First-principles data

Crystal; Symmetry; System; Method; Remark; Result; lab value
MnS2 (manganese disulfide); No. 166; -; rev-vdW-DF2; -; magnetic moment per atom 0.93 μ_B/atom; -
Ag2AuIrLu4; No. 166; -2.4% uniaxial strain along [0001]; PBEsol; -; cell volume per atom 20.0 Å3/atom; -
β-quartz silica; -; -1.2% uniaxial strain along [1-100]; PBEsol; -; cell volume per atom 13.8 Å3/atom; unstrained SiO2 (P6222): volume 13.23 Å³/atom (diffraction)
Ti2SnSr3O9; No. 65; +2.4% biaxial strain in the (001) plane, other dimensions held; PBEsol; -; "average nearest-neighbour interatomic distance 2.129 angstrom; shortest center-to-vertex distance in the Ti coordination polyhedron 1.965 angstrom; distance from Ti to its farthest first-shell neighbor 2.011 angstrom"; -
V3Ti2HfN6; No. 12; -2% uniaxial strain along [001]; LDA; -; DOS within ~0.4 eV of EF 0.564 states/eV per atom; -
Nb3Ru6Co2Ni; Pmm2; at 4 GPa; PBE; -; "distance from Ru to its farthest first-shell neighbor 2.752 angstrom; relative change in volume ΔV/V0 -1.515 %"; -
Cu8Ni3Co; No. 221; -3.6% biaxial strain in the (110) plane; SevenNet-l3i5 (machine-learned potential); -; "strain energy 11.10 meV/atom; average in-plane stress (tensile positive) -4.892 GPa"; -
In2LuLaO6; No. 155; -; PBEsol; -; E_f -2.46 eV/atom; -
PtLi; No. 187; -; PBEsol; -; "DOS within ~0.2 eV of EF 0.303 states/eV per atom; mean Fermi velocity ⟨vF⟩ 8.643 10⁵ m/s; direction-averaged Drude plasma frequency 6.704 eV; intraband plasma frequency ωp (E ∥ ab) 7.865 eV; Drude plasma frequency for light polarized along c 3.332 eV; direction-averaged ρλ 9.904 10⁻¹⁶ Ω m²"; -
ordered Zr0.5Ti0.5SiO4; No. 150; P321 order with 100% unlike pairs; MACE-MPA-0 (machine-learned potential); -; cell volume per atom 19.9 Å3/atom; -
Nb3Sn (niobium-tin); No. 221; -; LDA; doubtful: it includes the strain energy of another functional's geometry; E_f -0.11 eV/atom; NbSn0.3333 (alloy, Pm-3n): formation enthalpy -21.59 kJ/mol (298 K, Knudsen effusion mass spectrometry at high temperature)
AlInSc5N7; No. 8; -; r2SCAN; -; "shortest center-to-vertex distance in the Al coordination polyhedron 2.154 angstrom; distance from Al to its farthest first-shell neighbor 2.177 angstrom"; -
ordered W0.375Mo0.625N; No. 164; -2% uniaxial strain along [1-100]; r2SCAN; -; cell volume per atom 10.0 Å3/atom; -
SnNbSr2O6; No. 225; -; LDA; doubtful: it includes the strain energy of another functional's geometry; E_f -2.85 eV/atom; -
SbB7N8; No. 8; on the lattice of AlB7N8; WC; -; DOS within ~0.4 eV of EF 0.059 states/eV per atom; -
In2AlAsSb2; F222; +3% biaxial strain in the (001) plane, other dimensions held; PET-OMat-S (machine-learned potential); -; "strain energy 14.71 meV/atom; average in-plane stress (tensile positive) 2.881 GPa"; -